Simulation summary

compound & symmetry & case & functional & remark & result & experiment \\
\hline
Bi₂Te₃ & - & 2D sheet & r2SCAN meta-GGA & - & lattice constant a 4.392 Å; lattice constant b 11.02 Å; height between the outermost atoms 6.577 Å & - \\
InBi & #129 & (101) face, 6.9 Å thick layer & HSE06 hybrid DFT & doubtful: it includes the strain energy of another functional's geometry & surface energy 0.3 J/m2 & - \\
ZnV2O6 & C2 & Te substituting for V, 1 in 8 & HSE06 hybrid DFT & - & calculated widest gap near the Fermi level 2.267 eV; calculated gap between filled and empty levels 1.007 eV; net spin moment of the cell 1 μB; largest spin moment on one atom 0.192 μB & undoped ZnV2O6 (C2/m): band gap 2.09 eV (powder, diffuse reflectance) \\
rock-salt InP & Fm-3m & Te substituting for P, 1 in 27 & DFT-LDA & doubtful & density of states within about 0.4 eV of the Fermi level 0.417 states/eV per atom & - \\
Ca₂Ti₂SnO₈ & #12 & (100) face, 10.4 Å thick layer & HSE06 hybrid DFT & - & calculated smallest direct gap 4.190 eV & - \\
Ge2Si5C5 & P3m1 & neutral Si interstitial, 48-atom cell & HSE06 hybrid DFT & - & density of states within about 0.4 eV of the Fermi level 0.073 states/eV per atom & - \\
NaAu₃ZrTe₄ & #215 & neutral point defect Au_Na, 36 atoms/cell & r2SCAN meta-GGA & - & mean outward shift of the defect site's first shell of neighbours -0.166 Å; largest shift of a host atom 0.166 Å & - \\
SrTiO₃ & #11 & (100) face, 16.1 Å thick layer & HSE06 hybrid DFT & - & calculated smallest direct gap 5.082 eV & bulk SrTiO3 (cubic perovskite): smallest direct gap 3.75 eV (Γ-Γ) \\
La2PtAl & R3m & (11-20) surface, 11.3 Å film & optPBE-vdW & - & density of states within about 0.2 eV of the Fermi level 1.045 states/eV per atom & - \\
Heusler NbNi₂Sn & - & point defect Ga_Sn, sublattice concentration 1/8 & WC & doubtful: it includes the strain energy of another functional's geometry & substitution energy -0.9 eV & - \\
Ag₄GeSb₃Te₈ & #166 & - & r2SCAN meta-GGA & - & density of states within about 0.4 eV of the Fermi level 0.263 states/eV per atom & - \\
Pd5Ag2Te & I4mm & neutral Ag vacancy, 32-atom cell, from the pure elements & r2SCAN+D3(BJ) & - & defect formation energy 1.1 eV & - \\
Mn₂AlO₆ & - & (10-10)-oriented film, slab thickness of about 8 Å, indexed in the ordered cell, Mn atoms nearest the surface replaced with Cr & EV93 & - & electron affinity 5.8 eV & - \\
CsAlSe₂ & #15 & (100) face, 10.6 Å thick layer & HSE06 hybrid DFT & - & electron affinity 2.2 eV & - \\
HfTiNbPd & #99 & (110) face, 11.5 Å thick layer & HSE06 hybrid DFT & - & calculated band gap 0.0 eV & - \\
LiAlSe₂ & #33 & (010) face, 8.3 Å thick layer & MGGAC & - & electron affinity 2.8 eV & - \\
V₃Ru₂Ga₂ & #166 & - & PET-OMAD-S (machine-learned potential) & - & elastic constant C44 63.44 GPa; Poisson's ratio (Hill average) 0.333; longitudinal speed of sound in a polycrystal 5.874 km/s; transverse speed of sound in a polycrystal 2.942 km/s; elastic Debye temperature 414.8 K & - \\
TiFePt₂ & #123 & neutral point defect Fe_Ti, 32 atoms/cell & r2SCAN meta-GGA & doubtful & density of states within about 0.4 eV of the Fermi level 0.439 states/eV per atom; spin polarisation near the Fermi level -57.58 %; net spin moment of the cell 21.25 μB; largest spin moment on one atom 3.306 μB & - \\
BaCaMn₂O₅ & #123 & - & r2SCAN meta-GGA & not the ground state & density of states within about 0.4 eV of the Fermi level 0.172 states/eV per atom; spin polarisation near the Fermi level 99.40 %; largest spin moment on one atom 3.455 μB & - \\
Ga2AlN3 & P-4m2 & neutral Ga vacancy (site 1 of 3), 48-atom cell, from the pure elements & r2SCAN+D3(BJ) & doubtful: the cell, or its vacuum, may be too small for this result & defect formation energy 7.4 eV & - \\
Ca₂YZn₃ & #123 & (110) face, 5.0 Å thick layer & HSE06 hybrid DFT & doubtful: it includes the strain energy of another functional's geometry & surface energy 0.8 J/m2 & - \\
RhCo₃Sb₁₂ & #148 & neutral point defect Rh_Co, relative to the pure elements, supercell of 32 atoms & r2SCAN+rVV10 & doubtful: it includes the strain energy of another functional's geometry & defect formation energy -1.1 eV & - \\
Mg₂CdZnSe₄ & #121 & (100) face, 11.8 Å thick layer & HSE06 hybrid DFT & - & electron affinity 5.1 eV & - \\
CaAuSb & #186 & - & DFT (PBEsol) & - & density of states within about 0.2 eV of the Fermi level 0.061 states/eV per atom; shear modulus (Hill average) 33.15 GPa; Young's modulus (Hill average) 85.01 GPa; elastic constant C11 131.5 GPa; elastic constant C12 71.44 GPa; elastic constant C13 39.77 GPa & - \\
ScBi₄SbTe₉ & #8 & 2D sheet, 1-layer-thick film & HSE06+D3(BJ) & - & calculated band gap 1.5 eV & - \\
Zn₃CdSe₄ & #38 & - & r2SCAN meta-GGA & - & volume 25 Å³/atom & - \\
CaZrO₃ & #63 & (010) face, 20.7 Å thick layer & HISS & - & calculated band gap 3.2 eV & - \\
Mg4As3 & I-43d & Pb substituting for Mg, 1 in 16 & PET-OMat-S (machine-learned potential) & - & substitution energy 1.5 eV & - \\
WMo₃Se₃Te₅ & #1 & - & rev-vdW-DF2 & - & calculated widest gap near the Fermi level 0.718 eV; calculated gap between filled and empty levels 0.718 eV & - \\
β-SeO2 & Pmc21 & Ti substituting for Se (site 2 of 2), 1 in 8 & HSE06 hybrid DFT & - & calculated widest gap near the Fermi level 4.497 eV; calculated gap between filled and empty levels 4.497 eV & - \\
Fe2P-type Pt₂Ge & - & point defect Mg_Ge (site 1 of 2), doped with 16.7% magnesium & DFT (PBEsol) & doubtful & lattice constant a 6.733 Å; lattice constant c 3.506 Å & - \\
SrCaCuSb & I-4m2 & - & HSE12s & - & calculated band gap 0.3 eV & - \\